Simulation summary

compound & symmetry & system & theory & remark & largest single-site spin moment (m_max) [μB] & experiment \\
\hline
cubic Sn6Ni16Hf6Ge & Fm-3m, #225 & - & PBE & - & 0.000 & - \\
MnZnTe2 & Cm & +0.75% biaxial strain in the (010) plane & LDA & - & 4.587 & - \\
EuBF4Cl & Pmn21 & - & PBE+U & - & 6.740 & - \\
CoCl2 & - & sheet & LAK & - & 2.671 & - \\
NiTa2O6 & P-1 & - & PBE & - & 1.586 & NiTa2O6 (P42/mnm): ordered moment 1.6 μB (for Ni, 1.5 K, neutron powder diffraction) \\
tetragonal Mn3S2Se & I-4m2, #119 & -1.2% equibiaxial strain in (001) & LDA & not the ground state & 4.802 & - \\
trigonal SnCdCu2O4 & P-3m1, #164 & +1.5% biaxial (0001) strain at constant perpendicular cell length & HSE06 & - & 0.225 & - \\
triclinic FeLa2SiO6 & P-1, #2 & - & r²SCAN & - & 3.610 & - \\